Calculated properties

Q: What does WC give for Ti$_{2}$ZrHfGe$_{4}$ (space group No. 25) (1 + 1 superlattice)?
A: The density of states within about 0.4 eV of the Fermi level is 0.539 states/eV per atom.

Q: What does PW91 give for Ti2Sn (space group P63/mmc)?
A: The density of states within about 0.4 eV of the Fermi level is 0.899 states/eV per atom.

Q: What does vdW-DF give for MoCrN$_{2}$ (space group No. 156) (2 + 2 superlattice)?
A: The density of states within about 0.4 eV of the Fermi level is 0.538 states/eV per atom.

Task: estimate the r2SCAN+rVV10 result for LiInAu2B4C4 (space group P-3m1) (1 + 1 superlattice).
Answer: density of states within about 0.4 eV of the Fermi level 0.268 states/eV per atom

Task: estimate the DFT (r2SCAN) result for ZrHfS$_{2}$TeSe (space group No. 156) (4 + 4 superlattice).
Answer: density of states within about 0.4 eV of the Fermi level 0.143 states/eV per atom

Task: estimate the DFT-LDA result for AlCdCuMn (space group No. 99).
Answer: density of states within about 0.4 eV of the Fermi level 0.452 states/eV per atom, spin polarisation near the Fermi level -15.83 % and largest spin moment on one atom 2.475 μB

Q: What does DFT-LDA give for NbTaCN (space group No. 156)?
A: The density of states within about 0.4 eV of the Fermi level is 0.495 states/eV per atom.

Task: estimate the AM05 result for CoPd$_{3}$S$_{2}$Te$_{2}$ (space group No. 156) (remark: doubtful: the average over energy may be far from the value at the Fermi level itself, and can even change the other way).
Answer: density of states within about 0.4 eV of the Fermi level 0.661 states/eV per atom

Q: What does PBE+D3(BJ) give for NbSSe (space group Cm) (remark: doubtful)?
A: The density of states within about 0.4 eV of the Fermi level is 0.645 states/eV per atom.

Q: What does DFT (PBEsol) give for SnTaC$_{2}$ (space group No. 186)?
A: The density of states within about 0.4 eV of the Fermi level is 0.307 states/eV per atom.

Task: estimate the DFT (r2SCAN) result for VWTaTiC$_{2}$ (space group No. 6) (2 + 2 superlattice).
Answer: density of states within about 0.4 eV of the Fermi level 0.396 states/eV per atom

Q: What does DFT (PBE) give for Ta2NbCrP4 (space group Pmm2) (1 + 1 superlattice)?
A: The density of states within about 0.4 eV of the Fermi level is 0.408 states/eV per atom.

Task: estimate the DFT (PBEsol) result for WTaN (space group No. 166) (4 + 4 superlattice).
Answer: density of states within about 0.4 eV of the Fermi level 0.522 states/eV per atom

Task: estimate the revPBE result for dhcp Pd (space group P63/mmc) (remark: doubtful).
Answer: density of states within about 0.4 eV of the Fermi level 1.708 states/eV per atom

Task: estimate the SCAN result for PdPtGe$_{2}$ (space group No. 26).
Answer: density of states within about 0.4 eV of the Fermi level 0.270 states/eV per atom

Task: estimate the rev-vdW-DF2 result for SnAlZr$_{3}$Hf$_{3}$ (space group No. 146) (1 + 1 superlattice).
Answer: density of states within about 0.4 eV of the Fermi level 1.152 states/eV per atom

Task: estimate the r2SCAN+rVV10 result for TaYSi$_{2}$ (space group No. 26).
Answer: density of states within about 0.4 eV of the Fermi level 0.300 states/eV per atom

Task: estimate the revTPSS result for SnMgAg$_{2}$Y$_{2}$ (space group No. 156) (2 + 2 superlattice).
Answer: density of states within about 0.4 eV of the Fermi level 0.734 states/eV per atom

Task: estimate the DFT (PBE) result for InAlB$_{2}$Sb$_{4}$ (space group No. 115) (2 + 2 superlattice).
Answer: density of states within about 0.4 eV of the Fermi level 0.132 states/eV per atom

In experiments on CrN (Fm-3m), the ordered moment is 2.4 μB (for Cr, in the orthorhombic phase below the Néel point, by neutron diffraction).
Task: estimate the vdW-DF-C09 result for B1 chromium(III) nitride (remark: not the ground state).
Answer: density of states within about 0.4 eV of the Fermi level 0.996 states/eV per atom, spin polarisation near the Fermi level 49.28 % and largest spin moment on one atom 1.843 μB

Task: estimate the DFT (PBE) result for NiPtGe$_{2}$ (space group No. 31).
Answer: density of states within about 0.4 eV of the Fermi level 0.313 states/eV per atom

Task: estimate the RPBE result for Ni2In-type NiMnSi.
Answer: density of states within about 0.4 eV of the Fermi level 0.659 states/eV per atom, spin polarisation near the Fermi level -16.65 % and largest spin moment on one atom 2.284 μB

Q: What does vdW-DF-cx give for PdBr$_{2}$ (palladous bromide) (space group No. 166) (remark: doubtful)?
A: The density of states within about 0.4 eV of the Fermi level is 1.287 states/eV per atom.

Task: estimate the DFT (r2SCAN) result for NiFeSeTe (space group No. 156) (1 + 1 superlattice) (remark: doubtful).
Answer: density of states within about 0.4 eV of the Fermi level 0.615 states/eV per atom, spin polarisation near the Fermi level -30.20 % and largest spin moment on one atom 2.994 μB